[r²SCAN] Ca₂Ir₄Ga₃Sn (P4̄m2, #115), neutral vacant Ir site (site 1 of 3), cell size N_atoms = 30: mean outward relaxation of the nearest neighbours around the defect = -0.088 Å, displacement d_max of the most displaced host atom = 0.102 Å
[HSE06+D3] Bi2OS2 (C2/m): computed energy gap = 2.11 eV; vs measured: Bi2OS2 (tetragonal layered, CeOBiS2 type, P4/nmm): band gap = 0.99 eV (powder, diffuse reflectance)
[HSE] beta-KBH₄(1 0 0) surface, film 9.3 angstroms in thickness: computed energy gap = 6.49 eV
[GW (G0W0 from HSE06)] theta-Al₂O₃: computed max. energy gap near EF = 7.849 eV, computed HOMO-LUMO energy gap ΔEHL = 7.849 eV; vs measured: band gap = 7.4 eV (θ)
[r²SCAN] Ru4GeSi3 (P4/mmm), In substituting for Ge, 1 in 4: lattice constant a = 2.942 Å, lattice parameter c = 11.87 Å, average distance from the impurity site to the 8 nearest atoms = 2.670 Å, volume change per atom = 1.363 %
[GGA-PBEsol] Pd3In2As (Cmc21), (010) surface, 10.2 Å film: density of states within about 0.2 eV of the Fermi energy = 0.539 states/eV per atom
[r²SCAN] Be₂Hg₈Se₆Te₃S (C2, #5): V/N = 28.2 A^3/atom
[r2SCAN+SOC] Pt₂CuIn₄(101̄1) surface (R3̄m, #166), film 11.0 angstroms in thickness (remark: doubtful: it includes the strain energy of another functional's geometry): E_surf = 0.82 J m⁻²
[DFT-LDA] GeSSe (Pmm2) (remark: doubtful: it relaxed to a cell whose proportions differ from the given one's by over 8%): computed energy gap = 0.00 eV
[GGA-PBEsol] Hf3Zr4VN8 (R-3m), neutral Zr vacancy (site 2 of 2), 32-atom cell: density of states within about 0.4 eV of the Fermi energy = 0.329 states/eV per atom, spin polarization near the Fermi level = 15.31 %, net spin magnetisation per cell = 2.563 Bohr magnetons, maximum local spin moment = 1.140 Bohr magnetons
[r²SCAN] KLaTa₂O₆ (Fm3̄m, #225): density of states within about 0.4 eV of the Fermi energy = 0.263 states/eV per atom
[r²SCAN] Ta₈VN₉ (R3m, #160), two solute atoms near each other: density of states within about 0.4 eV of the Fermi energy = 0.054 states/eV per atom
[r²SCAN] Ru₄AuAl₅(1 1 0) surface (P4/mmm, #123), film 6.4 angstroms in thickness: E_surf = 2.08 J m⁻²
[rMS-RPBEl] SrCaU2O8 (P2/m) (remark: doubtful): electron effective mass = 4.22 m_e
[r2SCAN+D3(BJ)-ATM] GaAl₂PSb₂(0 1 0) surface (Cm, #8), film 10.5 angstroms in thickness: conduction band minimum below the vacuum level = 4.25 eV
[HSE] HgZn₂S₂Se(112̄0) surface (R3m, #160), film 3.9 angstroms in thickness: avg. NN distance rNN = 2.321 Å, slab thickness d between the centres of the outermost atoms = 2.850 Å, closest atom–atom distance = 2.259 Å